{"compound": "Hf4GeC2P", "space_group": "P-6m2", "system": "(11-20) surface, 8.3 Å film", "method": "r2SCAN meta-GGA", "density of states within about 0.2 eV of the Fermi level [states/eV per atom]": 0.330}
{"compound": "WSnS3Se", "space_group": "No. 12", "method": "vdW-DF", "calculated band gap [eV]": 0.00}
{"compound": "Bi2Si3O8Br", "space_group": "P1", "system": "middle pair", "method": "GGA-PBEsol", "remark": "doubtful: the cells may be in different spin or electronic states, so their differences needn't come from the stated change", "interaction energy of the pair (negative for attraction) [eV]": -3.398}
{"compound": "TiHfSe3Te", "space_group": "No. 6", "system": "sheet, 1 layer thick", "method": "rVV10", "calculated band gap [eV]": 0.00}
{"compound": "BiAuPd2", "system": "(110) film, approximately 9 Å thick, with Ag on the outermost Au sites", "method": "HSE12s", "calculated band gap [eV]": 0.00}
{"compound": "Ga2Al4AsP5", "space_group": "No. 1", "method": "GGA-PBEsol", "onset of strong absorption (10 per μm) [eV]": 2.778, "reflectance at 589 nm [%]": 32.28, "refractive index at 589 nm": 3.631, "extinction coefficient at 589 nm": 0.003, "refractive index at 193 nm": 1.193, "extinction coefficient at 193 nm": 2.727}
{"compound": "AgAuZr2", "space_group": "No. 123", "system": "(110) face, thickness t = 4.3 Å", "method": "PET-OMat-S (machine-learned potential)", "surface energy [J/m²]": 1.33}
{"compound": "Al2ScSi2", "space_group": "No. 164", "method": "MS2", "remark": "doubtful: it includes the strain energy of another functional's geometry", "formation energy [eV per atom]": -0.29}
{"compound": "rhombohedral double perovskite TaBiBa2O6", "system": "substitutional Cs on the Ba site, 1 out of 8", "method": "MACE-MPA-0 (machine-learned potential)", "substitution energy [eV]": 2.70}
{"compound": "Ag3Pd2Mg3", "space_group": "No. 189", "system": "neutral H in an interstitial position, 24-atom supercell, referenced to the pure elements", "method": "MACE-MPA-0 (machine-learned potential)", "formation energy [eV]": 0.11}
{"compound": "ZrSiO4", "space_group": "I41/amd", "system": "Bi substituting for Si, 1 in 8", "method": "DFT-LDA", "net spin moment of the cell [μB]": 0.999, "largest spin moment on one atom [μB]": 0.162}
{"compound": "AlGaAsSb", "space_group": "No. 25", "system": "(100) face, thickness t = 14.6 Å", "method": "HSE06 hybrid DFT", "surface energy [J/m²]": 0.64}
{"compound": "CdMg2Te3", "space_group": "No. 9", "system": "(010) face, thickness t = 20.5 Å", "method": "HSE06 hybrid DFT", "ionization energy [eV]": 6.21}
{"compound": "SrBa2Sb2", "space_group": "No. 164", "system": "(11-20) face, thickness t = 8.6 Å", "method": "HSE06 hybrid DFT", "ionization energy [eV]": 3.29}
{"compound": "Ga3Ir2Sc3", "space_group": "No. 157", "system": "substitutional Lu on the Sc site, 1 out of 9", "method": "r2SCAN+SOC", "density of states within about 0.4 eV of the Fermi level [states/eV per atom]": 0.581}
{"compound": "HfSe", "space_group": "P63/mmc", "method": "HISS", "density of states within about 0.4 eV of the Fermi level [states/eV per atom]": 0.271}
{"compound": "ZrBaN2", "space_group": "No. 122", "system": "substitutional C on the N site, 25% C substitution", "method": "r2SCAN meta-GGA", "net spin moment of the cell [μB]": 1, "largest spin moment on one atom [μB]": 0.343}
{"compound": "MoNi8", "space_group": "I4/mmm", "method": "r2SCAN meta-GGA", "lattice constant a [Å]": 7.455, "lattice constant c [Å]": 3.533}
{"compound": "Sc4TiO4Se4", "space_group": "C2/m", "system": "(110) surface, 10.1 Å film", "method": "GGA-PBEsol", "ionization energy [eV]": 5.42}
{"compound": "ZnCN2 (zinc cyanamide)", "space_group": "No. 122", "method": "HSE06 hybrid DFT", "volume [Å³ per atom]": 13.4, "experiment": "volume 13.16 Å³/atom (293 K, diffraction)"}
{"compound": "Rh4VMg3", "space_group": "No. 166", "method": "r2SCAN meta-GGA", "lattice constant a [Å]": 4.337, "lattice constant c [Å]": 21.07}
{"compound": "Sc4Ge3", "space_group": "I-43d", "system": "Si substituting for Ge, 1 in 12", "method": "LAK", "remark": "doubtful: it includes the strain energy of another functional's geometry", "substitution energy [eV]": 0.22}
{"compound": "NiCsI3", "space_group": "No. 194", "system": "(10-10) face, thickness t = 20.5 Å", "method": "MS-PBEl", "remark": "not the ground state", "largest spin moment on one atom [μB]": 1.441}
{"compound": "Al5InSb6", "space_group": "No. 6", "system": "neutral Sb on the Al site (site 5 of 5), 24-atom host supercell", "method": "r2SCAN meta-GGA", "mean outward shift of the defect site's first shell of neighbours [Å]": 0.232, "largest shift of a host atom [Å]": 0.303}
{"compound": "Al3Pd2PtZr3", "space_group": "No. 189", "method": "OFR2", "density of states within about 0.2 eV of the Fermi level [states/eV per atom]": 0.695}
{"compound": "Sb4STe5", "space_group": "No. 12", "method": "rVV10", "remark": "without LO-TO splitting", "highest zone-center phonon [cm⁻¹]": 165}
{"compound": "La4Se3S", "space_group": "No. 221", "method": "r2SCAN meta-GGA", "volume [Å³ per atom]": 27.8}
{"compound": "V3NbO10", "space_group": "No. 6", "method": "SOGGA", "remark": "doubtful: it includes the strain energy of another functional's geometry", "energy of mixing from V2O5 and Nb2O5 in the Pmmn structure [meV/atom]": 15.92}
{"compound": "YCa2SrSe4", "space_group": "No. 10", "system": "neutral missing Ca atom (site 2 of 2), 32-atom supercell, referenced to the pure elements", "method": "GGA-PBEsol", "formation energy [eV]": 2.33}
{"compound": "PtTe", "space_group": "No. 166", "system": "substitutional W on the Pt site, 1 out of 14", "method": "OFR2", "remark": "doubtful: it includes the strain energy of another functional's geometry", "substitution energy [eV]": 1.80}
{"compound": "Sc4NS", "space_group": "No. 12", "system": "substitutional Br on the S site, 1 out of 6", "method": "DFT-LDA", "remark": "doubtful: it includes the strain energy of another functional's geometry", "substitution energy [eV]": 2.35}
{"compound": "Zn2ScLa", "space_group": "No. 123", "system": "substitutional Ca on the La site, 1 out of 8", "method": "r2SCAN meta-GGA", "substitution energy [eV]": 0.14}